Calculated properties

| Compound | Space group | Case | Theory | Volume [A^3/atom] | observed |
|---|---|---|---|---|---|
| Lu7SbSe7 | F-43m | - | r2SCAN | 24 | - |
| CdBe5Se6 | P31m | - | HSE06 | 19 | - |
| TlAlO2 | R32 | - | r2SCAN+rVV10 | 15 | TlAlO2 (R-3m): volume 14.90 Å³/atom (diffraction) |
| Zr3As2Se2 | R-3m | - | rev-vdW-DF2 | 22 | - |
| Sr2PaP3 | Immm | - | r2SCAN+rVV10 | 26 | - |
| Ba4PbBi2HfO12 | R-3 | - | r2SCAN | 16 | - |
| ScCo2B2 | Imm2 | - | r2SCAN | 10 | - |
| perovskite CaHfO3 | - | - | HSE06 | 13 | - |
| Ca2CdBi2 | Pnma | - | r2SCAN+rVV10 | 31 | - |
| K2Mg3Te4 | Cm | - | r2SCAN+rVV10 | 35 | - |
| NaYSi2O | R-3m | - | r2SCAN | 21 | - |
| KNaMo2O4 | P6_3/mmc | - | r2SCAN+U | 13 | - |
| alpha-SnSe | Pnma | - | r2SCAN | 28 | SnSe (Fm-3m): volume 27.27 Å³/atom (diffraction) |
| MgAlSiP3 | C222_1 | - | r2SCAN | 21 | - |
| Zr2H3S2 | R3m | - | r2SCAN | 12 | - |
| ZnCl2 | P4_2/nmc | - | HSE06+D3 | 24 | ZnCl2 (P21/c): volume 25.10 Å³/atom (diffraction) |
| Mn2NH | R-3m | - | r2SCAN | 9 | - |
| W3MoC3 | P6_3mc | - | r2SCAN | 11 | - |
| ZrRhAs | F-43m | - | r2SCAN | 19 | - |
| ScZr2N3 | P4/nmm | - | r2SCAN | 12 | - |
| HfN | P6_3/mmc | non-spin-polarized | r2SCAN | 12 | HfN (Fm-3m): volume 11.53 Å³/atom (diffraction) |
| CsAsO3 | Cmce | - | r2SCAN | 23 | - |
| Co4Be2GeSi | P4/mmm | - | r2SCAN | 10 | - |
| Hf4GaC2 | Cmcm | - | r2SCAN | 16 | - |
| LiLu2AgMg8S12 | Pm | - | r2SCAN | 19 | - |
| AlTi4N5 | P3m1 | - | r2SCAN | 10 | - |
| RbLi2ErCl6 | P312 | - | r2SCAN+rVV10 | 28 | - |
| K2BiIrO6 | Fm-3m | - | r2SCAN | 15 | - |
| Ti5N4 | I4/m | - | r2SCAN | 10 | - |
| Li2I3 | C2/m | - | r2SCAN+D4 | 30 | - |
| Co2Pt | Pnma | - | r2SCAN | 13 | - |
| Pb2Rh2O7 | Fd-3m | - | r2SCAN | 12 | - |